First-principles data

CuBiO₂ (space group R3̄m) / DFT (PBEsol) / elastic constant C13: 97.26 GPa / elastic constant C33: 200.7 GPa / elastic constant C44: 8.19 GPa / Poisson's ratio (Hill average): 0.416 / longitudinal speed of sound in a polycrystal: 4.227 km/s / transverse speed of sound in a polycrystal: 1.605 km/s
FeGa2Al6 (space group P-62m) / DFT (r2SCAN) / elastic constant C13: 63.08 GPa / elastic constant C33: 102.4 GPa / elastic constant C44: 44.17 GPa / largest spin moment on one atom: 0.808 μB / Poisson's ratio (Hill average): 0.287 / longitudinal speed of sound in a polycrystal: 5.893 km/s
HfZrCoSi2 (space group I-4m2) / DFT (LDA) / elastic constant C13: 125.2 GPa / elastic constant C33: 246.3 GPa / elastic constant C44: 18.97 GPa / largest spin moment on one atom: 0.498 μB / magnetocrystalline anisotropy (positive for an easy axis): 0.046 meV/atom / magnetocrystalline anisotropy per volume (positive for an easy axis): 0.464 MJ/m³
PbHgSe (space group P3m1), in the HgSnSe lattice / DFT (PBEsol) / elastic constant C13: 41.07 GPa / elastic constant C33: 55.16 GPa / elastic constant C44: 29.60 GPa / Poisson's ratio (Hill average): 0.334 / longitudinal speed of sound in a polycrystal: 2.506 km/s / transverse speed of sound in a polycrystal: 1.250 km/s
Mg₂GeS₄ (space group P3̄m1) / DFT (r2SCAN) / elastic constant C13: 30.71 GPa / elastic constant C33: 149.9 GPa / elastic constant C44: 29.01 GPa / Poisson's ratio (Hill average): 0.282 / longitudinal speed of sound in a polycrystal: 5.760 km/s / transverse speed of sound in a polycrystal: 3.175 km/s
Cd₆STe₅ (space group P3m1) / DFT (PBEsol) / elastic constant C13: 30.24 GPa / elastic constant C33: 72.76 GPa / elastic constant C44: 11.70 GPa / median energy of the optical transitions: 3.986 eV / Poisson's ratio (Hill average): 0.356 / longitudinal speed of sound in a polycrystal: 3.286 km/s
CsLi₂AsI₆ (space group R3̄) / DFT (PBEsol) / elastic constant C13: 4.64 GPa / elastic constant C33: 15.37 GPa / elastic constant C44: 3.61 GPa / Poisson's ratio (Hill average): 0.269 / longitudinal speed of sound in a polycrystal: 2.159 km/s / transverse speed of sound in a polycrystal: 1.214 km/s
MgPtPd2 (space group P4/mmm) / hybrid DFT (HSE06) / elastic constant C13: 140.2 GPa / elastic constant C33: 197.8 GPa / elastic constant C44: 77.48 GPa / Poisson's ratio (Hill average): 0.354 / longitudinal speed of sound in a polycrystal: 4.340 km/s / transverse speed of sound in a polycrystal: 2.061 km/s
Mn₂STe (space group I4̄2d) / DFT (PBEsol) (remark: not the ground state) / elastic constant C13: 27.25 GPa / elastic constant C33: 43.47 GPa / elastic constant C44: 17.34 GPa / largest spin moment on one atom: 4.155 μB / Poisson's ratio (Hill average): 0.329 / longitudinal speed of sound in a polycrystal: 3.260 km/s
CdK₄As₂ (space group R3̄m) / hybrid DFT (HSE06) / elastic constant C13: 6.98 GPa / elastic constant C33: 38.23 GPa / elastic constant C44: 4.94 GPa / Poisson's ratio (Hill average): 0.284 / longitudinal speed of sound in a polycrystal: 3.194 km/s / transverse speed of sound in a polycrystal: 1.754 km/s
Ni₃Co₄Ag (space group P3m1) / DFT (r2SCAN) / elastic constant C13: 104.6 GPa / elastic constant C33: 329.3 GPa / elastic constant C44: 52.38 GPa / largest spin moment on one atom: 1.950 μB / Poisson's ratio (Hill average): 0.327 / longitudinal speed of sound in a polycrystal: 5.542 km/s
Pd₃Co (space group P4/nmm), in the CoNi₃ lattice / DFT (PBEsol) / elastic constant C13: 602.5 GPa / elastic constant C33: 829.1 GPa / elastic constant C44: 259.4 GPa / largest spin moment on one atom: 1.460 μB / Poisson's ratio (Hill average): 0.376 / longitudinal speed of sound in a polycrystal: 7.915 km/s; vs expt.: unstrained Pd3Co (alloy, Fm-3m): ordered moment = 2 μB (for Co, neutron diffuse scattering)
Al₂Mg₂S₃Te₂ (space group P3̄m1) / BEEF-vdW / elastic constant C13: 4.77 GPa / elastic constant C33: 21.80 GPa / elastic constant C44: 5.49 GPa / Poisson's ratio (Hill average): 0.251
β-MoGe2 (space group I4/mmm) / DFT (LDA) / elastic constant C13: 89.21 GPa / elastic constant C33: 376.9 GPa / elastic constant C44: 155.3 GPa / Poisson's ratio (Hill average): 0.185 / longitudinal speed of sound in a polycrystal: 6.430 km/s / transverse speed of sound in a polycrystal: 3.995 km/s
RbMgSb (space group P4/nmm) / PBEsol+D3(BJ) / elastic constant C13: 16.56 GPa / elastic constant C33: 44.79 GPa / elastic constant C44: 6.38 GPa / Poisson's ratio (Hill average): 0.292 / longitudinal speed of sound in a polycrystal: 3.308 km/s / transverse speed of sound in a polycrystal: 1.794 km/s
CaAuAs (space group P-6m2) / DFT (r2SCAN) / elastic constant C13: 23.34 GPa / elastic constant C33: 92.41 GPa / elastic constant C44: 19.00 GPa / Poisson's ratio (Hill average): 0.320 / longitudinal speed of sound in a polycrystal: 3.749 km/s / transverse speed of sound in a polycrystal: 1.931 km/s
Cd₃BeS₄ (space group I4̄2m) / DFT (r2SCAN) / elastic constant C13: 58.79 GPa / elastic constant C33: 86.55 GPa / elastic constant C44: 33.59 GPa / Poisson's ratio (Hill average): 0.341 / longitudinal speed of sound in a polycrystal: 4.774 km/s / transverse speed of sound in a polycrystal: 2.346 km/s
Hg₂Mg₂SSe₃ (space group P3m1) / DFT (r2SCAN) / elastic constant C13: 36.59 GPa / elastic constant C33: 83.60 GPa / elastic constant C44: 13.21 GPa / Poisson's ratio (Hill average): 0.364 / longitudinal speed of sound in a polycrystal: 3.625 km/s / transverse speed of sound in a polycrystal: 1.677 km/s
CaRb₂F₂I₂ (space group I4/mmm) / DFT (r2SCAN) / elastic constant C13: 6.35 GPa / elastic constant C33: 26.25 GPa / elastic constant C44: 9.10 GPa / Poisson's ratio (Hill average): 0.228 / longitudinal speed of sound in a polycrystal: 3.104 km/s / transverse speed of sound in a polycrystal: 1.841 km/s
Ti₂MgC (space group R3m) / DFT (r2SCAN) / elastic constant C13: 29.79 GPa / elastic constant C33: 189.6 GPa / elastic constant C44: 12.06 GPa / Poisson's ratio (Hill average): 0.338
AlSc4N5 (space group I4/m) / DFT (r2SCAN) / elastic constant C13: 121.0 GPa / elastic constant C33: 400.0 GPa / elastic constant C44: 184.8 GPa / Poisson's ratio (Hill average): 0.200 / longitudinal speed of sound in a polycrystal: 10.17 km/s / transverse speed of sound in a polycrystal: 6.227 km/s
Zn₄Cd₂S₃Se₃ (space group P3m1) / DFT (PBEsol) / elastic constant C13: 42.47 GPa / elastic constant C33: 123.8 GPa / elastic constant C44: 20.37 GPa / Poisson's ratio (Hill average): 0.331 / longitudinal speed of sound in a polycrystal: 4.385 km/s / transverse speed of sound in a polycrystal: 2.203 km/s
TiZr₂S₆ (space group P3̄1m) / r2SCAN+rVV10 / elastic constant C13: 9.23 GPa / elastic constant C33: 39.56 GPa / elastic constant C44: 10.77 GPa / Poisson's ratio (Hill average): 0.224
NaYIn2I6 (space group R3) / DFT (PBEsol) / elastic constant C13: 11.27 GPa / elastic constant C33: 14.24 GPa / elastic constant C44: 5.26 GPa / Poisson's ratio (Hill average): 0.385 / longitudinal speed of sound in a polycrystal: 2.060 km/s / transverse speed of sound in a polycrystal: 0.892 km/s
InAl4Sb2As3 (space group I-4m2) / DFT (PBEsol) / elastic constant C13: 45.83 GPa / elastic constant C33: 89.07 GPa / elastic constant C44: 41.15 GPa / Poisson's ratio (Hill average): 0.275 / Vickers hardness (empirical estimate): 4.846 GPa / longitudinal speed of sound in a polycrystal: 4.865 km/s
AlNi₂ (space group I4/mmm) / DFT (PBEsol) / elastic constant C13: 178.1 GPa / elastic constant C33: 215.2 GPa / elastic constant C44: 134.2 GPa / Poisson's ratio (Hill average): 0.372
Mn4CuC2As (space group P-6m2), on the lattice of Mn4AuC2As / DFT (r2SCAN) / elastic constant C13: 53.41 GPa / elastic constant C33: 125.3 GPa / elastic constant C44: 50.93 GPa / largest spin moment on one atom: 2.747 μB / Poisson's ratio (Hill average): 0.262 / longitudinal speed of sound in a polycrystal: 5.045 km/s
InScPo₂ (space group P3̄m1) / WC / elastic constant C13: 27.15 GPa / elastic constant C33: 61.98 GPa / elastic constant C44: 22.72 GPa / Poisson's ratio (Hill average): 0.292 / longitudinal speed of sound in a polycrystal: 2.809 km/s / transverse speed of sound in a polycrystal: 1.523 km/s
PdFeP (space group P4/nmm) / rVV10 / elastic constant C13: 145.5 GPa / elastic constant C33: 278.3 GPa / elastic constant C44: 27.00 GPa / largest spin moment on one atom: 0.134 μB / Poisson's ratio (Hill average): 0.370 / longitudinal speed of sound in a polycrystal: 5.205 km/s
CoMnVGe (space group P4mm) / DFT (PBEsol) / elastic constant C13: 153.2 GPa / elastic constant C33: 433.4 GPa / elastic constant C44: 80.89 GPa / Poisson's ratio (Hill average): 0.331 / longitudinal speed of sound in a polycrystal: 6.471 km/s / transverse speed of sound in a polycrystal: 3.252 km/s
InPd₂Ta (space group P4/mmm), in the ZrPd₂In lattice / hybrid DFT (HSE06) / elastic constant C13: 79.17 GPa / elastic constant C33: 131.3 GPa / elastic constant C44: 22.66 GPa / Poisson's ratio (Hill average): 0.367
ZnNi₃ (space group I4/mmm) / DFT (PBEsol) / elastic constant C13: 175.2 GPa / elastic constant C33: 252.9 GPa / elastic constant C44: 123.2 GPa / largest spin moment on one atom: 0.432 μB / Poisson's ratio (Hill average): 0.327 / longitudinal speed of sound in a polycrystal: 5.745 km/s